Experimentally, unstrained SiO2 (amorphous) has an electronic permittivity of 2.13. Experimentally, unstrained SiO2 (phase not stated) has a refractive index of 1.55 (average index). Calculations on silicon dioxide (SiO2) (Ibam, #72) (-1.2% uniaxial strain along [100]) with DFT-PBEsol yield a minimum optical phonon frequency ω_min at the Γ point (imaginary modes negative) of -41.00 cm-1, a one-third of the trace of the high-frequency dielectric tensor of 2.445 and a long-wavelength refractive index n∞ averaged over polarisation directions of 1.564.

Calculations on SnSi3Ge6 (Cm, #8) (+1.12% shear strain between [010] and [100]) with SevenNet-0 (machine-learned potential) yield a minimum optical phonon frequency ω_min at the Γ point (imaginary modes negative) of 59.14 cm-1.

Calculations on NaLiV2S4 (P-3m1, #164) (on the lattice of NaLiTa2S4) with PET-OMAD-S (machine-learned potential) yield a minimum optical phonon frequency ω_min at the Γ point (imaginary modes negative) of 51.57 cm-1.

Calculations on Ba3Au2Zn2As4 (P-3m1, #164) with DFT-PBEsol yield a volume of 25 A^3/atom.

With r2SCAN+D3(BJ), we obtain for C6N6O3 (P63/m, #176) (remark: doubtful) a cell length a of 9.104 Å.

With DFT-r2SCAN, we obtain for Ti3S4Se2 (P3m1, #156) a density of states within about 0.2 eV of the Fermi energy of 0.174 states/eV per atom.

With DFT-HSE06, we obtain for wurtzite zinc telluride (P63mc, #186) (+1% biaxial strain in the (11-20) plane) a relative change in the (11-20) interplanar spacing of -0.690 %.

Calculations on Mo6RuCu (Pm-3, #200) with DFT-PBEsol yield a density of states within about 0.2 eV of the Fermi energy of 1.103 states/eV per atom.

With DFT (LDA), we obtain for BiRhI6 (C2, #5) a calculated smallest valence-to-conduction band gap at the same k-point of 1.135 eV.

With DFT-r2SCAN, we obtain for Al5P3As2 (R3m) (-2.4% biaxial strain in the (0001) plane) a relative change in the (0001) interplanar spacing of 1.237 %.

With MACE-MPA-0 (machine-learned potential), we obtain for TiCr2SiC4 (P3m1, #156) a volume of 11 A^3/atom.

Calculations on Zr3TaN (Pm-3m, #221) with DFT-r2SCAN yield a formation energy of -0.8 eV/atom.

With DFT-r2SCAN, we obtain for chalcopyrite-type zinc tin antimonide (+1.2% biaxial strain in the (001) plane) a relative change in the (001) interplanar spacing of -1.157 %.

Calculations on BaGe2 (I41/amd) (on the lattice of BaSi2) with WC yield a density of states within about 0.2 eV of the Fermi energy of 0.313 states/eV per atom.

With AM05+SOC, we obtain for TaW3 (P4/mmm, #123) (remark: doubtful: it includes the strain energy of another functional's geometry) a formation energy of -0.1 eV/atom.

Calculations on Cs2RbKH4 (P4/mmm, #123) with DFT-PBEsol yield a one-third of the trace of the high-frequency dielectric tensor of 3.108, a long-wavelength refractive index n∞ averaged over polarisation directions of 1.763 and a birefringence (ne − no) of -0.013.

With DFT-r2SCAN, we obtain for europium digermanide (EuGe2) (I4/mmm, #139) a formation energy of -0.3 eV/atom.

Calculations on Ga3AlPAs3 (P3m1) (+1% biaxial strain in the (0001) plane) with DFT-HSE06 yield a cell length a of 4.008 Å, a lattice constant c of 13.02 Å, a ρ_calc of 4.507 g/cm^3, an average nearest-neighbor distance of 2.435 Å, a shortest Al–X distance (X in the first shell) of 2.455 Å and a longest Al–neighbour distance in the first coordination sphere of 2.469 Å.

Calculations on AgTlS (Pnma, #62) with DFT-r2SCAN yield a volume of 24 A^3/atom.

Calculations on KAgCdSeS (P-1, #2) with DFT-HSE06 yield a volume of 29 A^3/atom.

Calculations on YTi2Al9 (P-3m1, #164) with DFT-r2SCAN yield a density of states within about 0.4 eV of the Fermi energy of 0.432 states/eV per atom, a Voigt–Reuss–Hill shear modulus of 70.93 GPa, an E_VRH of 172.9 GPa, a maximum zone-centre phonon frequency ω_max of the modelled cell of 367.1 cm-1, a formation energy referenced to the Pm-3m phases of YAl3 and TiAl3 of 29.74 meV/atom and a VRH Poisson's ratio of 0.219.

Calculations on Pt2Se3Te (P3m1, #156) (+2% uniaxial strain along [1-100], other dimensions held) with rVV10 yield a density of states within about 0.2 eV of the Fermi energy of 0.328 states/eV per atom, an E(ε) − E(0) of 4.175 meV/atom and a uniaxial stress (+ tensile, − compressive) of 2.885 GPa.

Calculations on Sc2SiS (R-3m) with MS-B86bl (remark: doubtful: it includes the strain energy of another functional's geometry) yield a formation energy of -1.2 eV/atom.

Calculations on CsHF (C2/m) (at 4.5 GPa) with SOGGA yield a calculated VBM–CBM gap of 5.5 eV.

In experiments on MgZnO2 (alloy, P63mc), the band gap is 4.5 eV (film). Calculations on MgZnO2 (P-6m2, #187) (at 4.5 GPa) with WC yield a calculated smallest valence-to-conduction band gap at the same k-point of 1.983 eV.

Calculations on Sr3InO (Pm-3m, #221) with revTPSS yield a formation energy of -1.3 eV/atom.

With DFT-PBEsol, we obtain for Ga3Al2N4P (Cm, #8) (+2% biaxial strain in the (010) plane, other dimensions held) a minimum optical phonon frequency ω_min at the Γ point (imaginary modes negative) of 105.3 cm-1.

Calculations on CsLiTeCl6 (P312, #149) (at 6 GPa) with PET-MAD-S 1.6 (machine-learned potential) yield a volume of 26 A^3/atom.

Calculations on ZrTaSeTe3 (P3m1, #156) (+1% biaxial strain in the (0001) plane) with HSE06+D3(BJ) yield a density of states within about 0.2 eV of the Fermi energy of 0.398 states/eV per atom, an E(ε) − E(0) of 2.166 meV/atom and an average in-plane stress (tensile positive) of 1.192 GPa.

With DFT-r2SCAN, we obtain for Cd2SrBr6 (P-62m, #189) a minimum optical phonon frequency ω_min at the Γ point (imaginary modes negative) of -87.79 cm-1, a one-third of the trace of the high-frequency dielectric tensor of 4.563 and a long-wavelength refractive index n∞ averaged over polarisation directions of 2.136.

Calculations on dinickel germanide (Ni2Ge) (P63/mmc, #194) (-1% biaxial strain in the (0001) plane) with DFT-PBEsol yield a minimum optical phonon frequency ω_min at the Γ point (imaginary modes negative) of 94.53 cm-1.

Calculations on RhNiMgIn (Pmmm, #47) with DFT-PBEsol yield a volume of 15 A^3/atom.